With PBE, we obtain for wurtzite indium monoantimonide (started as wurtzite) an elastic stiffness constant C44 of 15.33 GPa, a polycrystalline Poisson's ratio ν (Hill average) of 0.282, an estimated Vickers hardness (empirical correlation) of 2.823 GPa, an isotropic aggregate V_P of 3.384 km/s, a speed of sound (shear waves, polycrystal) of 1.865 km/s and a Debye temperature derived from elastic moduli of 186.4 K. Experimentally, InSb (F-43m) has a longitudinal speed of sound of 3.8 km/s and a transverse speed of sound of 1.91 km/s (293 K). Experimentally, InSb (sphalerite, F-43m) has a Poisson's ratio of 0.27 and a Vickers hardness of 2.2 GPa (50 g load). Experimentally, InSb (zincblende, F-43m) has a Debye temperature of 205 K (from elastic constants, referred to 0 K).
With PET-MAD-S 1.6 (machine-learned potential), we obtain for Al3GaPd4 (space group R3) an elastic stiffness constant C44 of 63.09 GPa, a polycrystalline Poisson's ratio ν (Hill average) of 0.305, an isotropic aggregate V_P of 5.212 km/s, a speed of sound (shear waves, polycrystal) of 2.761 km/s and a Debye temperature derived from elastic moduli of 376.8 K.
Calculations on elemental iron (space group Fm-3m) with PBE (remark: doubtful) yield an elastic stiffness constant C44 of 240.6 GPa, a polycrystalline Poisson's ratio ν (Hill average) of 0.250, an isotropic aggregate V_P of 7.593 km/s, a speed of sound (shear waves, polycrystal) of 4.383 km/s and a Debye temperature derived from elastic moduli of 664.8 K. As measured, Fe (Im-3m) has a longitudinal speed of sound of 5960 m/s and a transverse speed of sound of 3220 m/s. As measured, Fe (bcc, Im-3m) has a Poisson's ratio of 0.293. As measured, Fe (α, Im-3m) has a Debye temperature of 470 K.
With SevenNet-0 (machine-learned potential), we obtain for Mg3O2Se (space group P-3m1) an elastic stiffness constant C44 of 61.86 GPa, a polycrystalline Poisson's ratio ν (Hill average) of 0.294, an isotropic aggregate V_P of 6.809 km/s, a speed of sound (shear waves, polycrystal) of 3.676 km/s and a Debye temperature derived from elastic moduli of 519.1 K.
With PET-OMat-S (machine-learned potential), we obtain for Al2As4Ga3P (space group R3m) an elastic stiffness constant C44 of 35.95 GPa, a polycrystalline Poisson's ratio ν (Hill average) of 0.243, an estimated Vickers hardness (empirical correlation) of 6.126 GPa, an isotropic aggregate V_P of 5.290 km/s, a speed of sound (shear waves, polycrystal) of 3.084 km/s and a Debye temperature derived from elastic moduli of 357.5 K.
Calculations on B2NP (space group R3m) with PET-OMat-S (machine-learned potential) yield an elastic stiffness constant C44 of 185.8 GPa, a polycrystalline Poisson's ratio ν (Hill average) of 0.163, an estimated Vickers hardness (empirical correlation) of 28.33 GPa, an isotropic aggregate V_P of 12.18 km/s, a speed of sound (shear waves, polycrystal) of 7.729 km/s and a Debye temperature derived from elastic moduli of 1226 K.
With r²SCAN, we obtain for Cr (space group Im-3m) an elastic stiffness constant C44 of 98.82 GPa, a polycrystalline Poisson's ratio ν (Hill average) of 0.299, an isotropic aggregate V_P of 7.740 km/s, a speed of sound (shear waves, polycrystal) of 4.144 km/s and a Debye temperature derived from elastic moduli of 615.7 K. Experiment gives it a C44 of 100 GPa (bcc, single crystal, 300 K, adiabatic), a Poisson's ratio of 0.21 (isotropic), a longitudinal speed of sound of 6.65 km/s (isotropic), a transverse speed of sound of 4.005 km/s (polycrystal, 293 K) and a Debye temperature of 630 K (low-temperature value).
Calculations on As2B8P3Sb3 (space group P3m1) with PET-MAD-S 1.6 (machine-learned potential) yield an elastic stiffness constant C44 of 89.59 GPa, a polycrystalline Poisson's ratio ν (Hill average) of 0.183, an estimated Vickers hardness (empirical correlation) of 16.40 GPa, an isotropic aggregate V_P of 7.519 km/s, a speed of sound (shear waves, polycrystal) of 4.684 km/s and a Debye temperature derived from elastic moduli of 629.3 K.